## Ca2MgPAs [Cmc21], +1.6% biaxial strain in the (010) plane
r²SCAN results
remark: without LO-TO splitting
highest-frequency Γ mode without LO–TO splitting: 340 cm⁻¹

## BaMg2P2 [#70]
PBEsol results
θD from the mean sound velocity: 272.2 K

## Co2HfSi2 [#139], -2% isotropic strain within the (110) plane
r²SCAN results
cell parameter a: 3.686 angstrom
c: 9.363 angstrom
mass per unit volume: 9.210 g/cm³
avg. NN distance rNN: 2.320 angstrom
minimum first-shell distance around Hf: 2.805 angstrom
maximum distance from Hf to its first-shell neighbors: 2.979 angstrom

## CsHSe [#6]
r2SCAN+rVV10 results
remark: without LO-TO splitting
highest-frequency Γ mode without LO–TO splitting: 2321 cm⁻¹

## LiMg2GaS4 [#121]
AM05 results
electron effective mass: 0.31 m_e

## YPdAl5 [#123]
r²SCAN results
electronic density of states near the Fermi level (within about 0.2 eV): 0.286 states/eV per atom

## Lu5YO9 [#156], lattice fixed to that of La5YO9
HSE06+BSE results
real part of the complex refractive index at 589 nm with excitonic effects: 2.192

## scandium oxysulphide [#164], uniaxially strained by -4.5% along [0001]
LAK results
V/N: 14 Å3/atom
observed: unstrained Sc2O2S (P63/mmc): volume 13.43 Å³/atom (diffraction)

## NiCo2Si3 [P4/mmm]
PBEsol results
remark: without LO-TO splitting
highest-frequency Γ mode without LO–TO splitting: 381 cm⁻¹

## HfSn3Zr4C2 [#69]
MACE-MPA-0 (machine-learned potential) results
remark: without LO-TO splitting
highest-frequency Γ mode without LO–TO splitting: 620 cm⁻¹

## AlGe2Sb [#122]
SevenNet-l3i5 (machine-learned potential) results
shear modulus (VRH average): 14.91 GPa
Hill-averaged Young's modulus: 41.31 GPa
C11: 79.01 GPa
C12: 51.99 GPa
C13: 50.70 GPa
C33: 77.06 GPa

## PtCu5 [#123]
r²SCAN results
V/N: 12 Å3/atom